Hf3Al5B in R32
functional: PET-OMat-S (machine-learned potential)
remark: doubtful: the cell and its end members may not have kept one structure
energy of mixing from HfB2 and HfAl2 in the P6/mmm structure: 242.4 meV/atom

LaYH4 in P4/mmm, (1,1) superlattice
functional: r²SCAN
density: 4.798 g/cm³
mean distance to the nearest neighbour: 2.304 Å
lattice constant a: 3.817 Å
lattice constant c: 5.509 Å
mean distance from La to its 8 nearest neighbours: 2.433 Å
mean distance from Y to its 8 nearest neighbours: 2.278 Å

BaSrNi2Ru2Ge4 in C222, constrained to the BaCaNi2Ru2Ge4 lattice
functional: MACE-MPA-0 (machine-learned potential)
remark: without LO-TO splitting
top optical phonon: 243 cm-1

Sr4GeSe5 in I4
functional: HSEsol
remark: doubtful
hole mass (harmonic mean over directions): 1.289 m_e

cubic boron monoarsenide, -3% [001] uniaxial strain
functional: r²SCAN+D3(BJ)-ATM
volume: 13 Å³/atom
expt.: unstrained BAs (F-43m): volume = 13.63 Å³/atom (diffraction)

OsAl2 in I4/mmm
functional: r²SCAN0
calculated band gap: 1.7 eV

Ca2AgGa in P4/mmm
functional: PET-OMat-S (machine-learned potential)
shear modulus (Hill average): 18.95 GPa
Young's modulus (Hill average): 48.88 GPa
elastic constant C11: 76.13 GPa
elastic constant C12: 21.48 GPa
elastic constant C13: 14.25 GPa
elastic constant C33: 97.19 GPa

Co2NiIn2 in R3m
functional: r²SCAN+rVV10
density of states within about 0.2 eV of the Fermi level: 0.602 states/eV per atom
spin polarisation near the Fermi level: -55.76 %
largest spin moment on one atom: 1.850 μB

CdAg in R-3m
functional: HSE
calculated band gap: 0.0 eV
expt.: CdAg (Pm-3m): band gap = 0 eV (metallic, no gap)

TiTa2Mo3 in P4/mmm
functional: LDA (VWN)
calculated band gap: 0.0 eV

ordered CdS0.5Se0.5 in I4_1/amd, -0.75% isotropic strain within the (001) plane
functional: HISS
calculated band gap: 1.0 eV

Sn2PbSiO8 in Cmm2
functional: WC
calculated band gap: 0.2 eV